DFT results

| compound | symmetry | system | method | remark | result | experimental value |
|---|---|---|---|---|---|---|
| Li2AgF3 | P63/mcm | - | RPBE+D3 | doubtful: it includes the strain energy of another functional's geometry | E − E(P-3m1) 46.19 meV atom⁻¹ | - |
| TaTe2 | R3m | - | DFT-LDA | - | DOS within ~0.2 eV of E_F 0.862 states/eV per atom; Fermi velocity averaged over the Fermi surface 2.680 10⁵ m/s | - |
| Al2NP | R-3m | - | GGA-PBE | - | a-axis length 3.165 Å; length of lattice vector c 16.68 Å; ρ 3.406 g/cc; mean distance to the closest neighbouring atom 2.235 Å | - |
| NaFeAs | P4/nmm | uniaxially strained by +2% along [001] | PET-OMat-S (machine-learned potential) | - | lowest zone-center optical phonon frequency (negative if imaginary) 119.3 cm⁻¹ | - |
| CaSe2 | I4/mmm | - | PET-MAD-S 1.6+D3(BJ) (machine-learned potential) | without LO-TO splitting | highest Γ-point phonon frequency 247 cm⁻¹ | - |
| Ag2Cd | I4/mmm | -1.5% biaxial strain in the (001) plane | PET-OMAD-S (machine-learned potential) | - | lowest zone-center optical phonon frequency (negative if imaginary) 125.1 cm⁻¹ | - |
| Mn3AlC | Pm-3m | spin polarisation off | GGA-PBE | - | DOS within ~0.4 eV of E_F 1.566 states/eV per atom; ΔE vs. FM start 152.6 meV per Mn atom | - |
| Ag2NiSn | Pm | biaxially strained by +2.25% in the (001) plane | r²SCAN | - | cell volume per atom 17.1 Å3/atom | - |
| HfNb2TiO8 | Cmm2 | uniaxially strained by -3% along [001] | DFT-LDA | doubtful | DOS within ~0.4 eV of E_F 0.490 states/eV per atom | - |
| SrTi2ZrO6 | P4/mmm | 16 GPa | MACE-MPA-0 (machine-learned potential) | - | cell volume per atom 11.0 Å3/atom | - |
| Al4TiC4 | P-3m1 | - | GGA-PBE | - | a-axis length 3.300 Å; length of lattice vector c 21.62 Å; ρ 3.321 g/cc; mean distance to the closest neighbouring atom 2.020 Å | - |
| Bi2Te3 | - | two-dimensional (2D) nanosheet | LAK | - | electron affinity 4.38 eV | - |
| Al2PAs | R-3m | - | GGA-PBEsol | - | cell volume per atom 17.0 Å3/atom | - |
| La4Se3S2O2 | Amm2 | 0.5 GPa | AM05 | - | cell volume per atom 24.4 Å3/atom | - |
| t-Se | - | biaxially strained by -3.6% in the (0001) plane | MACE-MPA-0+D3(BJ) (machine-learned potential) | doubtful: it relaxed to a cell whose proportions differ from the given one's by over 8% | cell volume per atom 27.5 Å3/atom | unstrained Se (P3121): volume = 27.26 Å³/atom (diffraction) |
| Co2Pt3Al5 | Cmmm | - | GGA-PBEsol | - | DOS within ~0.2 eV of E_F 0.503 states/eV per atom; degree of spin polarisation around E_F -12.12 %; maximum atom-resolved spin moment 0.632 μB | - |
| Na2Li3F5 | I4/mmm | biaxially strained by +1.5% in the (001) plane | GGA-PBEsol | - | a-axis length 3.151 Å; length of lattice vector c 20.86 Å; ρ 2.595 g/cc; mean distance to the closest neighbouring atom 1.987 Å; shortest Na–X distance (X in the first shell) 2.198 Å; longest Na bond length in the first coordination shell 2.375 Å | - |
| FeBi2SnO6 | Cm | - | GGA-PBE | not the ground state | Fe-site bond length averaged over the 5 nearest neighbours 2.120 Å | - |
| InI | F-43m | - | GGA-PBEsol | - | formation energy -0.38 eV/atom | InI (Cmcm): formation enthalpy = -116 kJ/mol (298 K) |
| GdTiO2S | P4/mmm | - | r2SCAN+rVV10 | doubtful | DOS within ~0.2 eV of E_F 0.561 states/eV per atom; degree of spin polarisation around E_F -48.39 % | - |
| TaNbW2S8 | P1 | -3% biaxial strain in the (100) plane, other dimensions held | PBE+D3(BJ) | doubtful: it relaxed to a cell whose proportions differ from the given one's by over 8% | calculated energy gap 0.00 eV | - |
| TiSO5 | Pnma | +4.5% shear strain between [100] and [001] | DFT-LDA | doubtful | hole effective mass (harmonic mean over directions) 1.602 m_e | - |
| V2S3Se | - | two-dimensional (2D) nanosheet | GGA-PBEsol | - | mean distance to the closest neighbouring atom 2.350 Å; z_max − z_min of the atomic positions 3.132 Å; a-axis length 3.158 Å; lattice constant b 5.468 Å; V-site bond length averaged over the 6 nearest neighbours 2.367 Å | - |
| rock-salt ZrO | Fm-3m | - | GGA-PBE | doubtful | Fermi velocity averaged over the Fermi surface 6.832 10⁵ m/s | - |
| Li5F3Cl2 | R-3m | 1.5 GPa | r²SCAN | - | hole effective mass (harmonic mean over directions) 0.857 m_e | - |
| PtSe2 | - | two-dimensional (2D) nanosheet | WC | - | electron affinity 4.42 eV | - |
| PbSnAs2 | R3m | same cell size and shape as PbGeAs2 | vdW-DF | - | DOS within ~0.2 eV of E_F 0.184 states/eV per atom; Fermi velocity averaged over the Fermi surface 3.574 10⁵ m/s | - |
| Sb2O3 | Fd-3m | - | rev-vdW-DF2 | - | cell volume per atom 17.1 Å3/atom | volume = 17.10 Å³/atom (diffraction) |
| Ti2Ni2AlSb | R3m | biaxially strained by -1.6% in the (0001) plane | GGA-PBEsol | - | conduction-band effective mass 0.80 m_e | - |
| YScO3 | P63/mmc | - | GGA-PBE | - | ρ 4.399 g/cc; mean distance to the closest neighbouring atom 2.116 Å; a-axis length 3.579 Å; length of lattice vector c 12.38 Å; Sc-site bond length averaged over the 5 nearest neighbours 2.069 Å | YScO3 (perovskite, Pnma): density = 4.931 g/cm³ (from unit-cell volume) |
| α-Al2S3 | - | - | r²SCAN | - | calculated E_g^dir 3.729 eV | band gap = 4.1 eV (α, 300 K) |
| α-NaS | P-62m | - | HSE06@PBE | - | calculated energy gap 1.85 eV | - |